{"formula": "NiIr₂F₉", "sg": "P321", "xc": "DFT-r2SCAN", "volume [Å³ per atom]": 12.8}
{"formula": "AlGeTe", "sg": "R3̄m", "xc": "r2SCANh", "volume [Å³ per atom]": 28.9}
{"formula": "Ni₂Rh₃", "sg": "C2/m", "xc": "DFT-r2SCAN", "volume [Å³ per atom]": 12.7}
{"formula": "NiV₂O₆", "sg": "P4₂/mnm", "xc": "r2SCAN+U+rVV10", "volume [Å³ per atom]": 9.7, "measured": "NiV2O6 (P-1): volume 10.88 Å³/atom (diffraction)"}